First-principles data

Within vdW-DF-C09, Ca3AsSb (Pm-3m) is found to have a lowest Γ-point phonon frequency excluding acoustic modes (imaginary reported as negative) of -52.49 cm⁻¹.
GeCo (Pm3̄m) (AFM, alternating (001) planes) was studied in DFT (PBEsol), where its density of states N(E) averaged over approximately EF ± 0.4 eV equals 0.850 states/eV per atom and its largest local spin magnetic moment μ_spin equals 0.583 μB.
Al₄N₃F₃ (C2) (ε_biax = -1% in the (001) plane) was studied in DFT (PBEsol), where its conduction-band effective mass equals 0.35 m_e.
Within PBE+D3(BJ), Li₂AgAl₃O₆ (C2/m) (ε_biax = -1.6% in the (001) plane) is found to have a conduction-band effective mass of 0.46 m_e.
Within hybrid DFT (HSE06), MgCdSe₂ (I4̄2d) is found to have a computed lowest direct band-gap energy E_dir of 2.587 eV.
Within PBE+D3(BJ), VPt₂Se₄Te₂ (C2/m) (uniaxial strain ε = +0.8% along [010]) is found to have a volume of 22 Å^3/atom.
SnGe5 (I-4m2) was studied in GFN1-xTB (tight binding), where its volume equals 26 Å^3/atom.
Within PBE+D3, BP (R-3m) is found to have a volume of 12 Å^3/atom. In the lab, BP (F-43m) shows a volume of 11.68 Å³/atom (diffraction).